DFT results

[DFT (PBEsol)] Cd5SSe4 (Immm): mean atomic volume = 21.9 Å3/atom
[rSCAN] trigonal Si₃CGe₂ (P3m1), -1.5% equibiaxial strain in (101̄0): computed band-gap energy = 0.00 eV
[DFT (PBE)] Na2BaMgP2O8 (P-3), -1.5% biaxial strain in the (0001) plane: lattice constant a = 5.272 Å, lattice parameter c = 7.149 Å, mass per unit volume = 3.836 g/cm3, nearest-neighbor distance averaged over all atoms = 1.793 Å, shortest O nearest-neighbour distance = 1.539 Å, longest O–neighbour distance in the first coordination sphere = 1.557 Å [observed: unstrained Na2BaMgP2O8 (P-3): a = 5.304, c = 6.992 Å (diffraction)]
[DFT (PBE)] Bi2S3, sheet, +6% uniaxial strain along a shortest lattice vector, other dimensions held (remark: doubtful): reciprocal of the direction-averaged inverse hole effective mass = 0.809 m_e
[r2SCAN meta-GGA] orthorhombic magnesium fluoride (Imma), input structure in space group C2/m (remark: doubtful: it includes the strain energy of another functional's geometry): energy per atom referenced to the Pa3̄ structure = 104.0 meV atom⁻¹
[TPSS] trigonal Sn₃C (P3m1): density of states at the Fermi level = 0.571 states/eV per atom
[HSE06@PBE] tetragonal WMoO₆ (P4mm), ε_[110] = -2.4%, uniaxial (remark: doubtful: the cells may differ in a second way, such as a distortion that only some of them made, so their differences needn't come from the stated change): computed band-gap energy = 1.29 eV
[WC] hexagonal BiRbTe₂ (P6₃/mmc): mean atomic volume = 38.1 Å3/atom
[GW (G₀W₀@PBE)] orthorhombic La₂Cl₃I₃ (Amm2): computed E_g^dir = 4.858 eV
[SevenNet-l3i5 (machine-learned potential)] monoclinic GeSi₃O₈ (C2/m): mean atomic volume = 8.4 Å3/atom
[B3PW91] TiSnSe4 (P3m1) (remark: doubtful: the step to a band edge, which was taken from another method's bands, may not hold here): computed E_g^dir = 1.211 eV
[DFT (PBE)] orthorhombic Ga₃InSb₄ (Amm2), under 2 GPa: mean atomic volume = 30.3 Å3/atom